DFT results

Experimentally, Al (Fm-3m) has a volume of 16.41 Å³/atom (diffraction). When fcc Al is calculated with DFT (PBEsol), the atomic volume is 16 Å³ per atom.
We ran DFT (PBE) on EuSnN2 in P3m1 ((0001) biaxial strain, ε = +0.8%) and found that its average Fermi velocity is 0.877 10⁵ m/s, its max. atomic spin moment m_s is 6.327 Bohr magnetons, its E(ε) − E(0) is 0.627 meV per atom and its mean biaxial stress (tension positive) is 0.767 GPa.
In experiments on Ta2O5 (Amm2) at ambient pressure, the band gap is 4.0 eV (powder, diffuse reflectance). When B-Ta2O5 (pressure: 4 GPa) is calculated with r2SCAN meta-GGA, the calculated min. direct gap is 3.907 eV.
We ran DFT (PBEsol) on TaNb7N8 in Pmm2 (+4.5% uniaxial strain along [010]) and found that its calculated band gap is 0.0 eV.